{"formula": "orthorhombic TaSe₂", "sg": "#42", "case": "+1% biaxial strain in the (010) plane", "xc": "r²SCAN+D3(BJ)", "cell volume per atom [Å³/atom]": 22.8, "measured": "unstrained TaSe2 (P63/mmc): volume = 21.58 Å³/atom (diffraction)"}
{"formula": "monoclinic Ag₂Co₂PtAl₅", "sg": "#12", "xc": "PET-OMat-S (machine-learned potential)", "bulk modulus K [GPa]": 133}
{"formula": "tetragonal PbSnO₃", "sg": "#140", "case": "+1.5% biaxial strain in the (001) plane, other dimensions held", "xc": "hybrid DFT (HSE06)", "average nearest-neighbor distance [Å]": 2.190, "minimum first-shell distance around Pb [Å]": 2.659, "first-shell Pb bond distance (max.) [Å]": 2.896}
{"formula": "monoclinic MgCd₂Sn₂O₅", "sg": "#8", "case": "on the lattice of MgCd2Zn2O5", "xc": "DFT (PBEsol)", "average DOS within approximately ±0.2 eV of the Fermi level [states/eV per atom]": 0.109}
{"formula": "tetragonal MgY₃Sn₂", "sg": "#123", "xc": "DFT (r2SCAN)", "cell volume per atom [Å³/atom]": 26.9}
{"formula": "rhombohedral Sr₂TaZrO₆", "sg": "#148", "xc": "DFT (PBEsol)", "remark": "without LO-TO splitting", "top zone-centre optical mode [cm^-1]": 777}
{"formula": "α-Na₂UO₄", "xc": "DFT (r2SCAN)", "calculated lowest direct bandgap [eV]": 2.150}
{"formula": "rhombohedral Sc₂AsSb", "sg": "#166", "xc": "MACE-MPA-0 (machine-learned potential)", "minimum optical phonon frequency ω_min at the Γ point (imaginary modes negative) [cm^-1]": 128.4}